First-principles data

Al5Ag (C2/m, No. 12), substitutional cadmium impurity at the silver site, substitution level 1/6
functional: r2SCAN
energy of substitution: 0.6 eV

corundum divanadium trioxide (R-3c, No. 167), (0001) slab, 4.7 Å slab
functional: PBEsol
average nearest-neighbor distance: 1.816 Å
film thickness t from the outermost nuclear positions: 3.640 Å
minimum interatomic distance: 1.782 Å

RbCs3Se6 (Cm, No. 8)
functional: PBE
mh* (harmonic average over directions): 2.291 m_0
Rb2Se3–Cs2Se3 mixing energy (Cmc21 endmembers as reference): 5.551 meV atom⁻¹

Al9NiFeBa (P-6m2, No. 187), neutral iron-on-aluminum antisite defect (next to 8 Al and 2 Fe), 24-atom cell, μi = μi(pure element)
functional: MACE-MPA-0 (machine-learned potential)
E_f: 0.9 eV

HfTiSi4 (Amm2), neutral Ti-on-Hf antisite, 30-atom cell, from the pure elements
functional: r2SCAN
remark: doubtful: it includes the strain energy of another functional's geometry
E_f: 0.1 eV

θ-aluminum(III) oxide
functional: rigid-ion Morse (force field)
V/N: 9 Å³/atom
measured: volume 9.37 Å³/atom (diffraction)

Li2FeP2S6 (P312), Te substituting for S, 16.7% Te
functional: PBE
total magnetic moment per cell: 4 μB
highest spin moment of any atom: 3.162 μB

ZrHf2C3 (P-3m1, No. 164), (10-10) slab, 5.7 Å slab
functional: r²SCAN+rVV10
remark: doubtful: it includes the strain energy of another functional's geometry
E_surf: 4.4 J/m2

NaBiF4 (R-3m)
functional: PBE
remark: doubtful
CBM effective mass: 1.32 m_0

AlGaS3 (C2/m, No. 12), (001) slab, 13.8 Å slab
functional: LDA
electron affinity: 5.3 eV

nickeline (NiAs) (P63/mmc)
functional: PET-OMAD-S (machine-learned potential)
V/N: 14 Å³/atom
measured: volume 14.07 Å³/atom (diffraction)

SnAsSe3 (R-3, No. 148), 2D sheet, 1 ML
functional: LDA
calculated lowest direct band-gap energy E_dir: 0.650 eV